DFT results

rMS-RPBEl predicts that Mg2CuGa3 (Pmm2) (remark: doubtful: it includes the strain energy of another functional's geometry) has an enthalpy of formation of -0.15 eV/atom.

SCAN gives cubic CsCdCl$_{3}$ a mean atomic volume of 28.8 Å3/atom. When CsCdCl3 (Pm-3m) is measured, the volume is 28.12 Å³/atom (diffraction).

PBEsol predicts that Al$_{5}$P$_{3}$Se$_{3}$ (#25) has a mean atomic volume of 22.2 Å3/atom.

r²SCAN+D3(BJ) gives NbReSSe$_{3}$ (#156) a lowest optical-branch frequency at the BZ center (negative for an imaginary mode) of 26.76 cm^-1.